Calculated properties

We ran PBE0@PBE on Si7Ge [P-43m] and found that its calculated widest DOS gap near the Fermi level EF is 1.542 eV and its calculated HOMO-LUMO gap is 1.542 eV.

We ran revPBE+D3(BJ) on a neutral Bi-on-Te antisite (next to 2 Bi and 1 Sb) in a sheet of BiSbTe3 (20-atom cell) and found that its calculated widest DOS gap near the Fermi level EF is 0.802 eV and its calculated HOMO-LUMO gap is 0.000 eV.

We ran DFT-PBEsol on zirconium incorporated on the hafnium sublattice (Zr_Hf) in orthorhombic PbSrHfTiO6 [Pmm2] (1 in 4) and found that its calculated widest DOS gap near the Fermi level EF is 2.381 eV and its calculated HOMO-LUMO gap is 2.381 eV.

We ran PW91 on Ti3VO8 [P1] and found that its calculated widest DOS gap near the Fermi level EF is 1.932 eV and its calculated HOMO-LUMO gap is 0.000 eV.

When bromine incorporated on the sulfur sublattice (Br_S) (next to 2 Si) in tetragonal SnSiS4 [P-4m2] (1 in 16) is calculated with r2SCAN+rVV10 (remark: doubtful), the calculated widest DOS gap near the Fermi level EF is 1.097 eV.

When Zn substituting for Ag in Ba2AgSb [Fm-3m] (1 in 8) is calculated with AM05, the calculated widest DOS gap near the Fermi level EF is 0.231 eV and the calculated HOMO-LUMO gap is 0.000 eV.

We ran DFT-r2SCAN on Mg2VBr6 [P-31m] and found that its calculated widest DOS gap near the Fermi level EF is 2.093 eV and its calculated HOMO-LUMO gap is 2.093 eV.

We ran HSE06@PBE on a neutral vacant selenium site (Va_Se) in rhombohedral Zn2SSe [R3m] (28-atom cell) and found that its calculated widest DOS gap near the Fermi level EF is 2.950 eV and its calculated HOMO-LUMO gap is 2.950 eV.

We ran DFT-PBE on a neutral vacant oxygen site (Va_O) (site 1 of 4) in orthorhombic V2O5 [Pnma] (28-atom cell) and found that its calculated widest DOS gap near the Fermi level EF is 1.738 eV and its calculated HOMO-LUMO gap is 0.000 eV. In the lab, undoped V2O5 (Pmmn) shows a band gap of 2.06 eV (powder, diffuse reflectance).

We ran PBE0@PBE on a neutral vacant oxygen site (Va_O) (site 4 of 6) in monoclinic Ga3AlO6 [Cm] (30-atom cell) and found that its calculated widest DOS gap near the Fermi level EF is 3.820 eV and its calculated HOMO-LUMO gap is 3.820 eV. In the lab, Al0.5Ga1.5O3 (alloy, monoclinic beta, C2/m) shows a band gap of 5.15 eV (film, XPS energy loss onset).

We ran HSE06@PBE on a neutral Si interstitial in Si5GeN8 [Pm] (28-atom cell) and found that its calculated widest DOS gap near the Fermi level EF is 2.005 eV and its calculated HOMO-LUMO gap is 1.919 eV.

When rhombohedral Hf3Ge3N8 [R3] is calculated with HSE06@PBE, the calculated widest DOS gap near the Fermi level EF is 2.449 eV and the calculated HOMO-LUMO gap is 2.449 eV.

When a neutral O vacancy in AlInO3 [R3c] (40-atom cell) is calculated with DFT-r2SCAN, the calculated widest DOS gap near the Fermi level EF is 2.056 eV and the calculated HOMO-LUMO gap is 2.056 eV.

We ran HSE06@PBE on a neutral vacant zirconium site (Va_Zr) in t-ZrO2 (under -1.2% of biaxial strain in the (001) plane, 24-atom cell) and found that its calculated widest DOS gap near the Fermi level EF is 3.422 eV, its calculated HOMO-LUMO gap is 1.381 eV, its total spin magnetic moment of the cell is 4 μB and its maximum local spin moment is 0.406 μB. Experiment gives undoped ZrO2 (tetragonal, P42/nmc) a band gap of 5.8 eV.

When a neutral vacant aluminum site (Va_Al) (site 2 of 2) in monoclinic YScAl4N6 [Cm] (36-atom cell) is calculated with RPBE, the calculated widest DOS gap near the Fermi level EF is 2.127 eV and the calculated HOMO-LUMO gap is 0.308 eV.

When trigonal GaAlN2 [P3m1] is calculated with DFT (LDA), the calculated widest DOS gap near the Fermi level EF is 2.731 eV and the calculated HOMO-LUMO gap is 2.731 eV.